{"formula": "MnFe2Ni", "sg": "R-3m", "xc": "r2SCAN", "mean atomic volume [Å^3/atom]": 12.2}
{"formula": "PYZr", "sg": "Fmmm, orthorhombic", "xc": "HSE06", "mean atomic volume [Å^3/atom]": 20.6}
{"formula": "BaCuGaPd", "sg": "R3m, rhombohedral", "xc": "PET-OMat-S (machine-learned potential)", "mean atomic volume [Å^3/atom]": 24.0}
{"formula": "AgInSc₆Zn₄", "sg": "I4/mmm, tetragonal", "xc": "MACE-MPA-0 (machine-learned potential)", "mean atomic volume [Å^3/atom]": 19.7}
{"formula": "Ga2B4As3Sb3", "sg": "P3m1", "xc": "PET-MAD-S 1.6 (machine-learned potential)", "mean atomic volume [Å^3/atom]": 18.8}
{"formula": "AlBeInSe₄", "sg": "I-4, tetragonal", "xc": "PBEsol", "mean atomic volume [Å^3/atom]": 23.6}
{"formula": "scheelite-type GeO₄Zr", "case": "(001) biaxial strain, ε = -1.5%", "xc": "PET-MAD-S 1.6 (machine-learned potential)", "mean atomic volume [Å^3/atom]": 10.3, "measured": "unstrained GeO4Zr (I41/a): volume = 10.41 Å³/atom (diffraction)"}
{"formula": "NaLiSe", "sg": "R-3m", "xc": "SCAN0", "mean atomic volume [Å^3/atom]": 20.2}
{"formula": "Ba₂Sb", "sg": "I4/mmm, tetragonal", "xc": "PBEsol", "mean atomic volume [Å^3/atom]": 41.0}
{"formula": "AgCaSb", "sg": "P6₃mc, hexagonal", "xc": "PBEsol", "mean atomic volume [Å^3/atom]": 24.0, "measured": "AgCaSb (Pnma): volume = 24.75 Å³/atom (diffraction)"}
{"formula": "Ba2SrZn", "sg": "P4/mmm", "xc": "rMS-RPBEl", "mean atomic volume [Å^3/atom]": 48.6}
{"formula": "Fe₅Ga", "sg": "C2/m, monoclinic", "case": "uniaxial strain ε = +1.6% along [010]", "xc": "PBEsol", "mean atomic volume [Å^3/atom]": 11.4}